At the PBE level, 4H-Ge (space group P63/mmc) shows a V/N of 23.9 A^3/atom. Experiment gives Ge (Fd-3m) a volume of 22.64 Å³/atom (298 K, diffraction). According to r2SCAN, B substituting for Zn (site 3 of 5) in 15R-ZnS (space group R3m) (20% B) (remark: doubtful: the moment doesn't fit the electron count, so bands are partly filled on this k-mesh) has a net μ_spin per cell of 0.625 μB and a largest atomic spin magnetic moment of 0.268 μB. At the PBEsol level, the (001) surface of eta-AuSn4 (space group Ccce) (9.8 Å film) (remark: doubtful: it includes the strain energy of another functional's geometry) shows a surface energy γ of 0.69 J/m2. According to EAM (force field), the (111) surface of L12 CoPd₃ (8.9 Å film) has a surface energy γ of 1.59 J/m2.